Simulation summary

| compound | symmetry | system | experiment | theory | remark | highest Γ-point phonon frequency [cm⁻¹] |
|---|---|---|---|---|---|---|
| InGa2AlO6 | Cm | - | - | MACE-MPA-0 (machine-learned potential) | without LO-TO splitting | 706 |
| WS2 (tungsten sulfide) | - | two-dimensional crystal, strained +1.5% along both in-plane axes | - | PET-MAD-S 1.6 (machine-learned potential) | without LO-TO splitting | 411 |
| KLaRu2O6 (potassium lanthanum ruthenium oxide) | #38 | under biaxial strain of +4.5% in the (001) plane, other dimensions fixed | - | DFT-PBEsol | without LO-TO splitting | 614 |
| ordered Si0.5Ge0.5 | #1 | pressurized to 2.5 GPa | Si0.5Ge0.5 (diamond-type random alloy, Fd-3m): highest zone-centre phonon = 490 cm⁻¹ (film, 300 K, Raman scattering) | SevenNet-0 (machine-learned potential) | doubtful; without LO-TO splitting | 370 |
| AgScO2 | R-3m | - | - | DFT (LDA) | without LO-TO splitting | 535 |
| InAlSe3 (indium aluminum selenide) | #155 | - | - | MACE-MPA-0+D3(BJ) (machine-learned potential) | without LO-TO splitting | 271 |
| O4SiTi | #216 | - | - | DFT-PBE | without LO-TO splitting | 1053 |
| tetragonal BaO3Ti | - | - | highest zone-centre phonon = 520 cm⁻¹ (tetragonal perovskite, powder, 300 K, Raman spectroscopy) | DFT-PBEsol | without LO-TO splitting | 514 |
| TaW intermetallic | #65 | uniaxial strain ε = -4.5% along [010] | - | MACE-MPA-0 (machine-learned potential) | without LO-TO splitting | 185 |
| Mo | P6/mmm | - | - | DFT-PBE | without LO-TO splitting | 194 |
| WC-type NTa | - | - | - | DFT-PBE | without LO-TO splitting | 528 |
| RuCo2Si6 (ruthenium cobalt silicide) | #164 | - | - | DFT-PBEsol | without LO-TO splitting | 387 |
| Al3AsB3P5 | #25 | - | - | MACE-MPA-0 (machine-learned potential) | without LO-TO splitting | 458 |
| Ni2WSb (nickel tungsten antimonide) | #225 | - | - | PET-OMat-S (machine-learned potential) | without LO-TO splitting | 157 |
| CGeSi2 | #115 | -1% equibiaxial strain in (001) | - | DFT-PBE | without LO-TO splitting | 621 |
| Ta2Mo intermetallic | #164 | - | - | PET-OMAD-S (machine-learned potential) | without LO-TO splitting | 194 |